According to r²SCAN, WRh [P4/mmm, #123] has a bulk modulus of 318 GPa. At the HSE level, Be2(NH3)B2N2F4 [P3, #143] shows a valence-band N_v*K* at the HSE06 level of 2.1, a minimum effective mass of holes over all directions at the HSE06 level of 0.68 mₑ, a min[E_VB1(k) − E_VB2(k)] for the top two valence bands near the VBM (HSE06) of 1.08 eV, an assured p-type complexity factor at the HSE06 level of 2.1 and an assured HSE06 hole DOS effective mass of 1.69 mₑ. According to anisotropic Eliashberg theory in r2SCAN, HfTa2Nb4 [I4/mmm, #139] has a T_c (anisotropic Eliashberg, r2SCAN) of 17.1 K. According to Boltzmann equation in PET-MAD, on a structure that the potential relaxed and DFT didn't, BaLuSn2SbTeO12 [P3, #143] (temperature: 300) has a coherence (tunnelling) conductivity normalised to total κ_L at 300 K (BTE, MLIP force constants) of 3.42 %, a Γ_4ph/Γ_total of heat-carrying modes (300 K, BTE, ML potential) of 4.1 %, a phonon mean free path at 50% cumulative lattice thermal conductivity at 300 K (BTE, machine-learning potential) of 27.2 nm, a κ_L along a at 300 K (MLIP, BTE) of 5.94 W/m·K, a lattice thermal conductivity along the b axis at 300 K from the Boltzmann transport equation with a machine-learning potential of 5.94 W/m·K and a lattice thermal conductivity κ_L in the c direction at 300 K from the phonon BTE with a machine learning interatomic potential of 2.49 W/m·K. At the r2SCAN+rVV10 level, Na2AuAs [Cmcm] shows a bulk modulus of 36 GPa. According to optB86b-vdW, RhP2 [Pa-3, #205] has a net magnetic moment μ of 0.00 μB per atom. According to r2SCAN+rVV10, HgHf3Te6 [R3m, #160] has a net magnetic moment μ of 0.00 μB per atom. At the anisotropic Eliashberg theory in r2SCAN level, Ti2NbCN2 [P63mc, #186] shows a T_c (anisotropic Eliashberg, r2SCAN) of 17.4 K. According to r2SCAN+rVV10, Rb2BeSnTe4 [Fddd] has a volumetric mass density of 4.37 g/cm^3, a signed distance to the hull of all other phases (positive above) of 80 meV per atom and a cohesive energy per atom of 3.03 eV/atom. At the HSE level, Mo2CrB6P12 [P-62m, #189] shows a net magnetic moment μ of 0.00 μB per atom. According to Boltzmann equation in r2SCAN+U, with Ni's mass set to 42.8, gamma-Ni2SiO4 (temperature: 300, mass of: Ni, mass: 42.8) has a r2SCAN+U BTE mode-averaged phonon linewidth normalized by frequency at 300 K with mass substitution on one element of 0.90 %, a fraction of κ_L due to wave-like tunneling at 300 K from the r2SCAN+U Boltzmann transport equation with one element's atomic mass altered of 2.00 %, a four-phonon scattering fraction for heat-carrying phonons at 300 K (BTE, r2SCAN+U, one element's mass changed) of 3.0 % and a mean free path Λ_50 at which the normalised cumulative κ_lat reaches 0.5 (r²SCAN+U BTE, one element's mass modified, T = 300 K) of 72.4 nm. At the r²SCAN level, the Na4ScAs (111) surface [P4/nmm, #129] shows a work function Φ of 2.87 eV. According to HSE, MnSc2Se2S2 [Cm, #8] has a net magnetic moment μ of 0.00 μB per atom. At the Boltzmann equation in r2SCAN+U+rVV10 level, CoAlO3 [R-3] (temperature: 300) shows a r2SCAN+U+rVV10 mean lattice thermal conductivity κ_l at 300 K of 47.3 W/m·K, a lattice thermal conductivity along the least conductive direction at 300 K (BTE, r2SCAN+U) of 46.17 W/m·K, a κ_lat anisotropy ratio (max/min) at 300 K from BTE calculations using r2SCAN with a Hubbard U correction of 1.04, a mean relative phonon linewidth at 300 K (BTE, r2SCAN+U) of 0.40 % and a relative contribution of phonon coherences to the lattice thermal conductivity at 300 K (BTE, r2SCAN+U) of 0.00 %. According to r²SCAN, TlCu3In6SiTe13 [P1] has a volumetric mass density of 5.67 g/cm^3, a signed distance to the hull of all other phases (positive above) of 28 meV per atom and a cohesive energy per atom of 2.95 eV/atom. At the Boltzmann equation in PET-MAD, on a structure that the potential relaxed and DFT didn't level, ZnSe [P42/mnm] (temperature: 300) shows a coherence (tunnelling) conductivity normalised to total κ_L at 300 K (BTE, MLIP force constants) of 1.52 %, a Γ_4ph/Γ_total of heat-carrying modes (300 K, BTE, ML potential) of 16.2 %, a phonon mean free path at 50% cumulative lattice thermal conductivity at 300 K (BTE, machine-learning potential) of 61.6 nm, a κ_L along a at 300 K (MLIP, BTE) of 6.70 W/m·K, a lattice thermal conductivity along the b axis at 300 K from the Boltzmann transport equation with a machine-learning potential of 6.70 W/m·K and a lattice thermal conductivity κ_L in the c direction at 300 K from the phonon BTE with a machine learning interatomic potential of 9.90 W/m·K. When ZnSe (F-43m) is measured, the thermal conductivity is 0.19 W/(cm K) (298 K) and the thermal conductivity is 19 W/(m K) (300 K).